With r2SCAN+D3(BJ), we obtain for a sheet of Sn4S4Te3Se (P3m1) (1 layer) a calculated band gap of 0.00 eV.
Experimentally, In0.25Ga0.75As (alloy, F-43m) has a band gap of 1.18 eV (film, strained on GaAs, optical measurement). With GGA-PBE, we obtain for the ordered In$_{0.25}$Ga$_{0.75}$As(010) surface (Cm) (6.1 Å film) a calculated band gap of 0.92 eV.
Measurements on bulk BaO (NaCl structure, Fm-3m) find a band gap of 3.98 eV (2 K, direct, at X). Calculations on the rocksalt barium oxide(001) surface (Fm$\bar{3}$m) (13.7 Å film) with DFT-LDA yield a calculated band gap of 2.01 eV.
With r2SCANh, we obtain for TiZrHf$_{2}$O$_{8}$ (I$\bar{4}$) a calculated band gap of 4.72 eV.
Experiment gives bulk LiGaS2 (Pna21) a band gap of 3.93 eV (300 K, optical absorption). Calculations on a (100)-oriented surface of lithium thiogallate (LiGaS$_{2}$) (Pmn2$_{1}$) (17.1 Å film) with HSE06@PBE yield a calculated band gap of 3.18 eV.
Calculations on the CdPt$_{2}$Sr$_{2}$(100) surface (Immm) (6.8 Å film) with GGA-PBE yield a calculated band gap of 0.00 eV.
Calculations on a (010)-oriented surface of sodium metathioborate (NaBS$_{2}$) (P2$_{1}$/c) (8.2 Å film) with HSE yield a calculated band gap of 3.26 eV.
Calculations on ordered Ge$_{0.25}$Si$_{0.75}$O$_{2}$ (Cmmm) with GGA-PBEsol yield a calculated band gap of 3.53 eV.